According to CHGNet 0.3.0 (machine-learned potential), thortveitite-type Cd2As2O7 [No. 12] has a volume of 14.5 Å³/atom. Experiment gives it a volume of 13.55 Å³/atom (293 K, diffraction).